Crystal & Space group & Case & Functional & Remark & Result & experimental value \\
\hline
CuInBi & P63mc & - & WC & - & average DOS within approximately ±0.2 eV of the Fermi level 0.470 states/eV per atom & - \\
SnHf2 & #69 & - & optB88-vdW & - & calculated Eg 0.00 eV & - \\
AlSbSiS & P3m1 & - & PBEsol+D3 & doubtful & electron effective mass 0.47 m0 & - \\
GaLaSe2 & #26 & - & LMBJ & - & electron effective mass 0.98 m0 & - \\
Nb2SrBa3O9 & #164 & - & SevenNet-0 (machine-learned potential) & - & volume per atom 16.4 A^3/atom & Nb2SrBa3O9 (P63/mmc): volume = 16.33 Å³/atom (diffraction) \\
InZr4C2Se & #187 & - & HSE & doubtful: it includes the strain energy of another functional's geometry & enthalpy of formation -1.14 eV/atom & - \\
AuIn3P2Se2 & P-4m2 & on the lattice of AgIn3P2Se2 & r²SCAN & without LO-TO splitting & ω_max(Γ) 320 cm⁻¹ & - \\
AuAgK2Te2 & #187 & - & HSE & - & volume per atom 32.2 A^3/atom & - \\
SbInSe3 & #161 & - & DFT-LDA & doubtful: it includes the strain energy of another functional's geometry & enthalpy of formation -0.31 eV/atom & - \\
zinc oxide & #160 & [0001] axis strained by +4.5%, remaining dimensions unchanged & r²SCAN & - & average nearest-neighbor distance ⟨dNN⟩ 2.002 Å; shortest center-to-vertex distance in the Zn coordination polyhedron 2.001 Å; maximum first-shell Zn–neighbour separation r_max 2.022 Å & - \\
AgSrBa2 & #99 & - & PET-OMAD-S (machine-learned potential) & - & volume per atom 42.9 A^3/atom & - \\
AuPt7 & #225 & - & GGA-PBEsol & - & speed of sound (longitudinal, polycrystalline) 4.110 km s⁻¹; transverse sound velocity vt of the polycrystalline aggregate 1.749 km s⁻¹; Debye characteristic temperature from elastic data 237.3 K & - \\
Zr4Si2CN & #164 & (0001) plane strained biaxially by -2.25%, remaining dimensions unchanged & r²SCAN & - & average nearest-neighbor distance ⟨dNN⟩ 2.394 Å; shortest center-to-vertex distance in the Zr coordination polyhedron 2.256 Å; maximum first-shell Zr–neighbour separation r_max 2.271 Å & - \\
TlCaO6I & #149 & cell parameters taken from BaTlO6I & GGA-PBEsol & without LO-TO splitting & ω_max(Γ) 617 cm⁻¹ & - \\
IrNiRu2Sr2As4 & #21 & (010) plane strained biaxially by -3.6%, remaining dimensions unchanged & PET-OMat-S (machine-learned potential) & without LO-TO splitting & ω_max(Γ) 296 cm⁻¹ & - \\
Zn2Cd3SSe4 & Imm2 & +1.5% biaxial strain in the (001) plane & M06 & doubtful: the k-mesh, or the interpolation on it, may be too coarse & calculated Eg 2.14 eV & - \\